Computed values

formula  symmetry  functional  result  expt.
tetragonal NbNi8  I4/mmm, no. 139  PBEsol+DMFT  largest long-lived d-shell local moment in the paramagnetic state 0.179 μ_B; largest instantaneous d-shell magnetic moment 1.738 μ_B; quasiparticle mass enhancement factor m*/m_b 1.764  -
Ca2SnO4  Pbam  r2SCAN+D3(BJ)-ATM  V/N 12.9 Å³/atom  volume = 13.02 Å³/atom (diffraction)
monoclinic MgHgZnSe3  Cm, no. 8  PBEsol  V/N 25.6 Å³/atom  -
tetragonal TaIr2Ga  I4/mmm, no. 139  HSE12s  theoretical band gap 0.00 eV  -